We ran r²SCAN+rVV10 on a sheet of PtSe2 and found that its E_vac − E_CBM is 4.40 eV.
When YBiSc2O6 (space group P-6m2) (2 + 2 superlattice) is calculated with GGA-PBE, the ρ is 5.592 g/cm3, the nearest-neighbor distance averaged over all atoms is 2.134 Å, the a-axis lattice constant is 3.613 Å, the cell length c is 25.41 Å, the mean separation ⟨d⟩ between yttrium and its 6 closest neighbors is 2.313 Å and the mean separation ⟨d⟩ between bismuth and its 6 closest neighbors is 2.402 Å.
We ran DFT-LDA on a 2D form of WSSe (two layers, turned 180°, S over a hollow) (remark: doubtful) and found that its valence band maximum below the vacuum level is 4.64 eV.
We ran GGA-PBEsol on TiCrN2 (space group P4/nmm) (4 + 4 superlattice) (remark: not the ground state) and found that its DOS within ~0.4 eV of E_F is 0.612 states/eV per atom, its near-E_F spin polarization is 29.67 % and its maximum local spin moment is 1.932 μB.
We ran GGA-PBE on Zr2TaTiSi4 (space group Pm) (2 + 2 superlattice) and found that its mean separation ⟨d⟩ between titanium and its 7 closest neighbors is 2.655 Å and its mean separation ⟨d⟩ between tantalum and its 7 closest neighbors is 2.685 Å.
When ZrWSn2S8 (space group C2/m) is calculated with r²SCAN, the mean separation ⟨d⟩ between sulfur and its 3 closest neighbors is 2.555 Å.
We ran SevenNet-l3i5 (machine-learned potential) on PbSnSeTe (space group P4/mmm) and found that its formation energy from the elements is -0.39 eV atom⁻¹.
We ran HSEsol on a sheet of MgCl2 (two layers, parallel, Cl over Cl) and found that its valence band maximum below the vacuum level is 9.23 eV.
We ran PBE+rVV10L on PdBrCl (space group P2/c) (2 + 2 superlattice) (remark: doubtful: it includes the strain energy of another functional's geometry) and found that its formation energy from the elements is -0.49 eV atom⁻¹.
When SnGeSeS (space group Pm) (2 + 2 superlattice) is calculated with revPBE, the directional harmonic mean hole mass ⟨1/m_h*⟩⁻¹ is 0.344 m_e.
We ran DFT-LDA on CuNbO3 (space group R-3c) and found that its V/N is 10.7 Å³ per atom. When CuNbO3 (C2/m) is measured, the volume is 13.54 Å³/atom (diffraction).
When cubic perovskite BaSnO3 is calculated with GGA-PBEsol (remark: doubtful), the calculated bandgap is 0.78 eV. When BaSnO3 (Pm-3m) is measured, the band gap is 3.1 eV (perovskite).
When HfTiTaNbN4 (space group P2) (2 + 2 superlattice) is calculated with GGA-PBE, the V/N is 10.7 Å³ per atom.
We ran rev-vdW-DF2 on a 2D form of SnBiSbTe4 (two layers, turned 180°, Te over a deeper Te) (remark: doubtful) and found that its E_vac − E_CBM is 4.46 eV.
When BaFCl (space group P4/nmm) is calculated with GGA-PBEsol, the a-axis lattice constant is 4.341 Å, the cell length c is 7.158 Å, the ρ is 4.722 g/cm3, the nearest-neighbor distance averaged over all atoms is 2.803 Å and the mean separation ⟨d⟩ between chlorine and its 9 closest neighbors is 3.272 Å. Measurements on it find a = 4.394 Å (PbFCl type) and a density of 4.51 g/cm³ (tetragonal, 291 K).
When Ga2AlInAs2Sb2 (space group Pm) (2 + 2 superlattice) is calculated with GGA-PBEsol, the ρ is 5.199 g/cm3, the nearest-neighbor distance averaged over all atoms is 2.523 Å, the a-axis lattice constant is 8.491 Å, the lattice constant b is 4.243 Å, the cell length c is 11.96 Å and the lattice angle β of the conventional cell is 90.06 deg.